{"formula": "hexagonal NNaSn(11-20)", "sg": "No. 186", "case": "8.3 Å film", "xc": "HSE06@PBE", "calculated smallest direct gap [eV]": 1.201}
{"formula": "orthorhombic B4ScY", "sg": "No. 71", "xc": "r2SCAN meta-GGA", "density of states within about 0.4 eV of the Fermi level [states/eV per atom]": 0.282}
{"formula": "orthorhombic Sn", "sg": "No. 64", "xc": "DFT (PBE)", "calculated band gap [eV]": 0.0, "lab value": "Sn (Fd-3m): band gap 0 eV (at an unstated temperature)"}
{"formula": "cubic Pt3V", "sg": "No. 221", "xc": "DFT (PBE)", "density of states within about 0.2 eV of the Fermi level [states/eV per atom]": 1.123, "spin polarisation near the Fermi level [%]": 74.31, "largest spin moment on one atom [μB]": 1.442, "lab value": "Pt3V (phase not stated): ordered moment 1 μB (for V, 1.7 K, atomically ordered)"}